PBEsol predicts that β′-MoO$_{3}$ (remark: without LO-TO splitting) has a top zone-centre optical mode of 1017 cm⁻¹. Experiment gives MoO3 (alpha, orthorhombic layered, Pnma) a highest zone-centre phonon of 992 cm⁻¹ (300 K, micro-Raman).
GAM predicts that Ge$_{3}$Sn$_{6}$C (space group R3m, No. 160) (at 6 gigapascals) has a calculated band gap of 0.00 eV.